DFT results

tetragonal strontium yttrium tantalate (space group #87) by r2SCANh => total magnetic moment per atom 0.00 μB per atom
monoclinic SrGdCrO4 (space group #12) by r2SCAN+U => max. atomic moment 6.86 Bohr magnetons, magnetic polarization J 0.91 T, ferromagnetic stabilization energy relative to the lowest competing magnetic order -42 meV per magnetic atom
triclinic Li2CrO3 (space group #2) by r2SCAN+U => volumetric mass density 3.99 g cm⁻³, energy relative to the most stable decomposition products 114 meV per atom
hexagonal YbZnGe (space group #194) by r2SCAN => computed band gap 0.00 eV
LiLu2SbO6 (space group P21/c) by HSE06 => computed direct gap Eg^dir 5.84 eV, volumetric mass density 8.14 g cm⁻³, energy relative to the most stable decomposition products 29 meV per atom
hexagonal CuBe3 (space group #194) by PBE => volumetric mass density 4.22 g cm⁻³, energy relative to the most stable decomposition products 57 meV per atom, cohesive energy of the solid 3.73 eV atom⁻¹, density of states at the Fermi level 0.22 per eV per atom
triclinic K2Zn2W3O12 (space group #1) by r2SCAN => volumetric mass density 5.19 g cm⁻³, energy relative to the most stable decomposition products 60 meV per atom, cohesive energy of the solid 5.47 eV atom⁻¹
orthorhombic Na3Li (space group #65) by r2SCAN => total magnetic moment per atom 0.00 μB per atom
orthorhombic BaSrHf2Te6 (space group #31) by r2SCAN with spin-orbit coupling => r²SCAN spin-splitting energy ΔE at the VBM 13 meV, r2SCAN Rashba coefficient αR at the valence band maximum 0.63 eV Å, r2SCAN share of the spin texture along one axis near the VBM 100 %, overall single-axis fraction of the VBM spin texture (r2SCAN) 100 %, r2SCAN spin splitting at the conduction band minimum 18 meV
alpha-tin monosulfide (space group #62) by rev-vdW-DF2 => mean atomic volume 24.4 Å^3/atom; vs experimental value: volume 24.54 Å³/atom (diffraction)
Mn4P2S (space group I-4m2) by r2SCAN+rVV10 => volumetric mass density 3.94 g cm⁻³, energy relative to the most stable decomposition products 69 meV per atom, cohesive energy of the solid 4.10 eV atom⁻¹
Ba(N3)2 (space group I422) by DD-RSH-CAM with spin-orbit coupling => computed band gap 7.16 eV
trigonal RbY2SbSe2 (space group #164) by r2SCAN => heat of formation -1.81 eV atom⁻¹
tetragonal Rb2TiI2Br4 (space group #139) by r2SCAN+rVV10 => mean atomic volume 34.4 Å^3/atom
Ba2MnF6 (space group Fm-3m) by PBE => max. atomic moment 4.07 Bohr magnetons, magnetic polarization J 0.00 T, ferromagnetic stabilization energy relative to the lowest competing magnetic order -2 meV per magnetic atom
NaMoBr4 (space group I41md) by a test of r2SCAN's magnetic order (no splitting calculated) => mean altermagnetic spin-splitting energy calculated with the HSE06 hybrid functional 0.000 eV
orthorhombic La2FeO2S2 (space group #49) by r2SCAN => mean atomic volume 19.6 Å^3/atom
rhombohedral Ba2SeS (space group #166) by PBE => mean atomic volume 35.0 Å^3/atom
tetragonal GaNbTe (space group #139) by r2SCAN => max. atomic moment 0.10 Bohr magnetons, magnetic polarization J 0.02 T, absolute DOS spin polarization at EF 30 %
cubic Cu4Mn3ThO12 (space group #204) by r2SCAN (remark: the magnetic order is undecided) => max. atomic moment 3.24 Bohr magnetons, magnetic polarization J 0.00 T, absolute DOS spin polarization at EF 0.0 %, ferromagnetic stabilization energy relative to the lowest competing magnetic order -1.8 meV per magnetic atom
orthorhombic SrCrO2 (space group #63), start: r²SCAN by spin-polarised G0W0@r2SCAN => lowest empty d level relative to the conduction band minimum (G0W0 on top of r²SCAN) 0.15 eV
tetragonal RbMnCrF6 (space group #131) by PBE => max. atomic moment 4.14 Bohr magnetons, magnetic polarization J 0.68 T, ferromagnetic stabilization energy relative to the lowest competing magnetic order 6 meV per magnetic atom
tetragonal UIrPN (space group #129) by r2SCAN => mean atomic volume 15.6 Å^3/atom
hexagonal W5Si3B (space group #193), no spin by PBE => computed band gap 0.00 eV